{"formula": "MgSiO3", "sg": "C2/m", "measured": "MgSiO3 (enstatite, Pbca): band gap = 8.8 eV (300 K, normal-incidence specular reflectance)", "xc": "PBE", "theoretical band gap [eV]": 4.45}
{"formula": "HfSn₃O₈", "sg": "C2/m", "xc": "GW (G0W0@PBE)", "theoretical band gap [eV]": 3.51}
{"formula": "Li₂MnCoAs₂ (001) surface", "sg": "P4̄m2", "case": "18.7 Å thin film", "xc": "PBE", "remark": "doubtful", "mean nearest-neighbour distance [angstrom]": 2.509, "z_max − z_min of the slab's atomic positions [angstrom]": 16.49, "minimum atomic pair distance r_min [angstrom]": 2.406}
{"formula": "TiSSe", "sg": "P3m1", "case": "neutral Ti vacancy, 27-atom cell", "xc": "PBE+D3(BJ)", "DOS near EF (about ±0.4 eV) [states/eV per atom]": 0.339}
{"formula": "Mg₈Ge₈SN₁₅", "sg": "P1", "xc": "PBEsol", "a-axis lattice constant [angstrom]": 7.697, "unit-cell parameter b [angstrom]": 7.713, "unit-cell parameter c [angstrom]": 8.510}
{"formula": "Sc₃InGa₂N₆", "sg": "P3m1", "case": "O at the N position (site 5 of 6), on 1 of 24 sublattice sites", "xc": "r2SCAN", "energy of substitution [eV]": -2.51}
{"formula": "RuB2", "sg": "Pmmn", "case": "Ni substituting for Ru, 1 in 8", "xc": "PBEsol", "DOS near EF (about ±0.4 eV) [states/eV per atom]": 0.305}
{"formula": "PbSb2O6-type SrSb₂O₆", "sg": "P3̄1m", "case": "neutral Sb interstitial, periodic cell with 27 atoms", "xc": "PBEsol+D3", "remark": "doubtful", "net spin magnetic moment per cell [μB]": 0.122, "largest on-site spin moment [μB]": 0.011}
{"formula": "Ba₂YCu₃O₈", "sg": "P4/mmm", "case": "Eu at the Ba position, on 1 of 4 sublattice sites", "xc": "SevenNet-0 (machine-learned potential)", "energy of substitution [eV]": -1.33}
{"formula": "CuAu-ordered In₀.₅Al₀.₅As", "case": "neutral Al antisite on the In site, periodic cell with 32 atoms", "xc": "PBEsol", "average displacement of first-nearest-neighbor atoms away from the defect site [angstrom]": -0.136, "maximum host-atom displacement [angstrom]": 0.136}
{"formula": "HfSTe", "sg": "P3m1", "case": "sheet, 1 layer", "xc": "PBE+D3(BJ)", "remark": "doubtful", "electron work function [eV]": 4.59}
{"formula": "TaSiC2", "sg": "P3m1", "xc": "SevenNet-l3i5 (machine-learned potential)", "elastic constant C44 [GPa]": 49.03, "Poisson's ratio νH in the Hill approximation": 0.346, "vL (polycrystal) [km s⁻¹]": 6.067, "aggregate shear-wave velocity VS [km s⁻¹]": 2.946, "Debye characteristic temperature from elastic data [K]": 425.2}
{"formula": "SnGe2Si5", "sg": "R3m", "case": "neutral Sn vacancy, 32-atom cell, from the pure elements", "xc": "r2SCAN", "remark": "doubtful: it includes the strain energy of another functional's geometry", "E_f [eV]": 2.98}
{"formula": "BaCuSbF", "sg": "P4/nmm", "case": "(100) surface, 9.0 Å film", "xc": "PBEsol+D3(BJ)", "remark": "doubtful: it includes the strain energy of another functional's geometry", "surface energy σ [J/m^2]": 1.02}
{"formula": "ordered Mg₀.₇₅Zn₀.₂₅O", "sg": "P4̄3m", "xc": "rigid-ion Morse (force field)", "bulk modulus K [GPa]": 128}
{"formula": "SrCu2Sb2", "sg": "Cmme", "xc": "vdW-DF-C09", "DOS near EF (about ±0.4 eV) [states/eV per atom]": 0.277}
{"formula": "W2SeTe3", "sg": "P3m1", "case": "As substituting for Te (site 1 of 3), 16.7% As", "xc": "r2SCAN+rVV10", "theoretical energy gap between occupied and unoccupied states [eV]": 0.000}
{"formula": "ordered Mg₀.₂₅Cd₀.₂₅Zn₀.₅O (010) surface", "sg": "Amm2", "case": "3.9 Å thin film", "xc": "HSE06", "remark": "doubtful", "electron work function [eV]": 5.82}
{"formula": "ReSSe", "sg": "P3̄m1", "case": "two-dimensional (2D) nanosheet, layer number N = 1", "xc": "PBE+D3(BJ)", "mean nearest-neighbour distance [angstrom]": 2.445, "separation of the outermost nuclei along the surface normal [angstrom]": 3.458, "a-axis lattice constant [angstrom]": 3.088}
{"formula": "ordered GaSe₀.₅S₀.₅", "sg": "P6₃mc", "case": "two-dimensional (2D) nanosheet, layer number N = 1", "xc": "PBE+D3(BJ)", "remark": "doubtful", "EA [eV]": 3.97}
{"formula": "2H-WS2", "sg": "P63/mmc", "case": "sheet, 5 layers", "measured": "WS2 (R3m): electron affinity = 3.62 eV (film, 1 layer, inverse photoemission with UPS)", "xc": "LDA", "EA [eV]": 4.31}
{"formula": "Cd₃SSe₂", "sg": "P3̄m1", "case": "P at the S position, on 1 of 4 sublattice sites", "xc": "r2SCAN", "energy of substitution [eV]": 2.21}
{"formula": "ordered W₀.₅Mo₀.₅O₃", "sg": "Pm", "xc": "PBE", "remark": "doubtful: it includes the strain energy of another functional's geometry", "ΔEf [eV/atom]": -1.98}
{"formula": "IrRu2Fe6Ni3", "sg": "Cmmm", "xc": "SevenNet-l3i5 (machine-learned potential)", "highest Γ-point phonon frequency of the simulation cell [cm⁻¹]": 295.6}